Simulation summary

B3 MgO was studied in MACE-MPA-0 (machine-learned potential), where its atomic volume equals 12.2 Å^3/atom. Measurements on MgO (Fm-3m) find a volume of 9.28 Å³/atom (77 K, diffraction).
Within DFT (PBEsol), tetragonal NbCoAl2 (space group No. 119) is found to have an atomic volume of 14.2 Å^3/atom.